Compound	Space group	System	Functional	Remark	Volume [Å³ per atom]	observed
RbLuSe2	R-3m, #166	-	PBEsol	-	28.9	volume = 29.06 Å³/atom (153 K, diffraction)
anatase TiO2	I41/amd	started as C2/c	Buckingham (force field)	-	11.3	volume = 11.17 Å³/atom (diffraction)
Ba3HfTi2O9	P4/mmm, #123	-	PBEsol	-	13.1	-
HfGe2SiO8	C2/m	-	r²SCAN	-	9.6	-
AuIn4	I4/mmm, #139	-	PET-OMat-S (machine-learned potential)	doubtful: it relaxed to a cell whose proportions differ from the given one's by over 8%	25.4	-
Cd2ZnF6	Immm	at 12 GPa	LDA	-	10.9	-
Pb2SSe	P4/mmm, #123	+2% uniaxial strain parallel to [001]	PBE	-	29.0	-
TaWCo3Cu	R3m, #160	-0.5% equibiaxial strain in (0001)	MACE-MPA-0 (machine-learned potential)	-	12.5	-